DFT results

[GGA-PBEsol] InNaPd4Si [P4/mmm]: net moment = 0.00 μB/atom
[r²SCAN] ScRh5P [P4/mmm]: density = 9.66 g/cm³, energy above competing phases = 66 meV/atom, cohesive energy = 5.62 eV/atom, states at Fermi level = 0.70 per eV per atom
[harmonic phonons (r2SCAN+U, with PBEsol+U's Born charges)] CrF6La [R-3]: lowest optical phonon at Γ (negative if imaginary) by r2SCAN+U = 104 cm⁻¹, highest phonon at Γ without the LO shift by r2SCAN+U = 580 cm⁻¹, lowest phonon among the waves that double the cell (negative if imaginary) by r2SCAN+U = 73 cm⁻¹, most imaginary phonon (negative, or 0 if there is none) by r2SCAN+U = 0 cm⁻¹, top of the phonon spectrum by r2SCAN+U = 634 cm⁻¹, mean phonon frequency by r2SCAN+U = 292 cm⁻¹
[r2SCAN+rVV10] TaNbO4 [Cmmm]: density = 7.99 g/cm³, energy above competing phases = 85 meV/atom, cohesive energy = 7.25 eV/atom, states at Fermi level = 0.44 per eV per atom
[r²SCAN] CaLiN [Pnma]: hole mass in the heaviest direction = 10.06 mₑ, holes' distance to the next band at their edge = 0.26 eV, electrons' least distance to the next band, among the states near their edge = 0.68 eV, holes' least distance to the next band, among the states near their edge = 0.03 eV
[r²SCAN] half-Heusler PtSnZr: density = 10.37 g/cm³, energy above competing phases = -267 meV/atom, cohesive energy = 6.03 eV/atom
[r2SCAN+rVV10] PSnSr [P4/nmm]: calculated band gap = 0.00 eV; vs measured: band gap = 0 eV (a metal, no gap)
[r²SCAN] indium(I) fluoride (InF) [Pbcm]: net moment = 0.00 μB/atom
[r²SCAN] O5Rb4W [C2]: static permittivity = 8.0
[r²SCAN] AgS2Y [Pnma]: volume = 22.8 Å³/atom
[phonons alone in r2SCAN, at 300 K] Al2MgSi2 [P-3m1]: mean free path of electrons at 300 K in r2SCAN = 12.0 nm
[r2SCAN+rVV10] F4K2OTe [Cmcm]: lowest optical vibration at Γ = -48 cm⁻¹, highest vibration at Γ, with the longitudinal shift = 882 cm⁻¹
[r²SCAN] O6Th2TlY2 [I4/mmm]: volume = 17.2 Å³/atom
[r²SCAN] As6Mg4Rh7 [Im-3m]: net moment = 0.00 μB/atom
[GW (G₀W₀@r2SCAN)] CdKRbS4Si [I-4], start: r²SCAN: calculated band gap = 4.48 eV
[r2SCAN+rVV10] O3PbRa [Pm-3m]: density = 9.92 g/cm³, energy above competing phases = -39 meV/atom, cohesive energy = 4.59 eV/atom, states at Fermi level = 0.11 per eV per atom
[PET-OMAD, anharmonic (SCPH) (on a structure that the potential relaxed and DFT didn't)] LiCaI3 [R3c], temperature: 300: lowest static frequency in the superlattice at 300 K by SCPH in a learned potential = 18 cm⁻¹, static frequency of the softest mode that doubles the cell at 300 K by SCPH in a learned potential = 25 cm⁻¹, static frequency of the lowest optical mode at Γ, if it's polar, at 300 K by SCPH in a learned potential = 36 cm⁻¹, anharmonicity σ at 300 K by SCPH in a learned potential = 0.38, vibrational free energy at 300 K by SCPH in a learned potential = -67.5 meV per atom, temperature from which it is stable by SCPH in a learned potential = 0.0 K
[PET-OMAD] ScZrGeAs [Cmcm]: rise of pressure for each kelvin at fixed volume and 300 K by a learned potential = 3.15 MPa/K
[Boltzmann equation in PET-OMAD (on a structure that the potential relaxed and DFT didn't)] BiO3Rh [R3c], temperature: 300: free path beyond which half of the heat is carried at 300 K by the Boltzmann equation in a learned potential = 68.5 nm
[r2SCAN+rVV10] Y2ThSe4 [Cmmm]: least plasma energy over polarisations = 3.46 eV, share of sunlight that a flat surface absorbs = 60 %, plasmonic quality −ε1/ε2 at 633 nm = 0.00, reflectance at 633 nm = 9 %, transmittance of daylight through a film 200 nm thick = 15 %, contrast of the reflectance between polarisations at 633 nm = 7 points
[vdW-DF3-opt2] lithium magnesium nitride (LiMgN) [F-43m]: volume = 10.2 Å³/atom
[r2SCAN+rVV10] TlSn2F7 [P312]: net moment = 0.00 μB/atom
[r²SCAN] Heusler Ag2InLi: width of the clear window above the lowest plasmon = 0.00 eV, width of the hyperbolic range of photon energy = 0.00 eV, lightness L* = 88, least plasma energy over polarisations = 8.33 eV
[rev-vdW-DF2] AlCH [P4/nmm]: net moment = 0.00 μB/atom
[an independent-particle absorption spectrum (r2SCAN, shifted to G0W0's gap)] Ba2TiSnO6 [Fm-3m] (remark: by direct transitions alone, 0.11 eV above the indirect gap): photon energy at which absorption reaches 1 per μm = 5.02 eV
[r²SCAN] Nb3O6Sr [P-62m]: energy of formation = -2.87 eV/atom
[r2SCAN+rVV10] Li2TeI6 [R-3]: volume = 34.8 Å³/atom
[HSE06] LuGeF7 [P21/c]: calculated least direct gap = 8.37 eV
[r2SCAN+rVV10] Cl6PdZr [C2/c]: net moment = 0.00 μB/atom
[r²SCAN] BiNb2S4 [R-3m]: volume = 21.0 Å³/atom
[r2SCAN+rVV10] Cd3SnP2S2 [Pmc21]: energy of formation = -0.47 eV/atom
[r²SCAN] AuBiCaKRb [P4/nmm]: net moment = 0.00 μB/atom